First-principles data

At the HISS+SOC level, the (010) surface of ordered In0.4Ga0.6P0.8As0.2 (space group Cm) (4.0 Å thick film) shows an ionization potential of 6.1 eV.
According to rev-vdW-DF2, a freestanding sheet of 6H-lead iodide (2L) has an ionization potential of 6.4 eV.
At the HSE06+D3 level, a sheet of AuPS2 (space group Pm) (3 layers) (remark: doubtful) shows an ionization potential of 4.9 eV.
According to HISS, the (010) surface of TiWO5 (space group Cm) (3.8 Å thick film) has an ionization potential of 8.6 eV.
According to r2SCAN, the (111) surface of Ba2OsH6 (space group Fm-3m) (4.6 Å thick film) has an ionization potential of 2.6 eV.
According to PBEsol, a (11-20) film of Mg2PbS3 (about 8 Å thick (on the ordered crystal's own axes), with Sn for the outermost Pb) has an ionization potential of 5.0 eV.
In the lab, the (101) surface of TiO2 (I41/amd) shows an ionisation energy of 8.07 eV ((101) face, photoelectron spectroscopy). According to HSE06, the (101) surface of anatase (titanium dioxide) (7.0 Å thick film) has an ionization potential of 8.7 eV.
At the r2SCAN+D3(BJ) level, the (100) surface of orthorhombic perovskite scandium aluminate (10.4 Å thick film) shows an ionization potential of 6.8 eV.